DFT results

| Crystal | Space group | Case | Functional | Remark | ω_max(Γ) [1/cm] | lab value |
|---|---|---|---|---|---|---|
| Pb₂CdS₃ | P-3m1 | - | MACE-MPA-0 (machine-learned potential) | without LO-TO splitting | 262 | - |
| CaCO₃ | R3m | - | GGA-PBE | without LO-TO splitting | 1414 | CaCO3 (Pnma): highest zone-centre phonon 1575 cm⁻¹ (298 K, Raman spectroscopy) |
| GaAl6P7 | R3m | - | GFN1-xTB (tight binding) | without LO-TO splitting | 421 | - |
| CdZnSSe | P3m1 | - | GGA-PBE | without LO-TO splitting | 280 | - |
| KIn₂CP | P4mm | - | GGA-PBE | without LO-TO splitting | 362 | - |
| HfPtS₄ | P2/m | - | PBE+D3(BJ) | without LO-TO splitting | 344 | - |
| B2 ScCd | Pm-3m | - | r²SCAN | without LO-TO splitting | 175 | - |
| ordered Sn₀.₁₂₅Si₀.₈₇₅C | R3m | - | PET-MAD-S 1.6 (machine-learned potential) | without LO-TO splitting | 922 | - |
| sellaite (MgF₂) | - | -1% biaxial strain in the (001) plane | GGA-PBE | without LO-TO splitting | 507 | unstrained MgF2 (P42/mnm): highest zone-centre phonon 515 cm⁻¹ (polarized Raman scattering at room temperature) |
| Ge₈Si₇C | Cm | - | PET-OMat-S (machine-learned potential) | without LO-TO splitting | 652 | - |
| wurtzite CuI | P63mc | - | MACE-MPA-0+D3(BJ) (machine-learned potential) | without LO-TO splitting | 152 | CuI (zinc blende (gamma), F-43m): highest zone-centre phonon 133.3 cm⁻¹ (single crystal, 10 K, first-order Raman scattering) |
| ZrSi₃ | I4/mmm | on the lattice of ZrGa3 | PET-MAD-S 1.6 (machine-learned potential) | without LO-TO splitting | 277 | - |
| Ge3C | R3m | - | PET-OMat-S (machine-learned potential) | without LO-TO splitting | 594 | - |
| ordered GaSe₀.₂₅S₀.₇₅ | P3m1 | +1% biaxial strain in the (0001) plane | PET-OMat-S+D3(BJ) (machine-learned potential) | without LO-TO splitting | 339 | - |
| HgI₂ | - | two-dimensional structure | r²SCAN | without LO-TO splitting | 134 | - |
| LaH₂F | P4/mmm | - | GGA-PBE | without LO-TO splitting | 1169 | - |
| A-type Lu₂O₃ | - | +1.5% biaxial strain in the (0001) plane, other dimensions held | PET-OMat-S (machine-learned potential) | without LO-TO splitting | 498 | unstrained Lu2O3 (Ia-3): highest zone-centre phonon 612 cm⁻¹ (Raman) |
| ordered Sn₀.₅Si₀.₅O₂ | F-43m | - | MACE-MPA-0+D3(BJ) (machine-learned potential) | without LO-TO splitting | 1045 | - |
| InBPSb | R3m | at 6 GPa | PBE+D3(BJ) | without LO-TO splitting | 729 | - |
| Au₂NiAg | F-43m | - | LDA | without LO-TO splitting | 182 | - |
| CsCl-type RuTi | - | - | PET-OMAD-S (machine-learned potential) | without LO-TO splitting | 215 | - |
| ordered W₀.₅Mo₀.₅S₂ | P-6m2 | -1% biaxial strain in the (0001) plane | PBE+D3(BJ) | without LO-TO splitting | 472 | - |
| ZrCuAl2 | P4/nmm | - | GGA-PBEsol | without LO-TO splitting | 333 | - |
| O3-NaScO₂ | - | +3% biaxial strain in the (0001) plane, other dimensions held | GGA-PBEsol | without LO-TO splitting | 496 | - |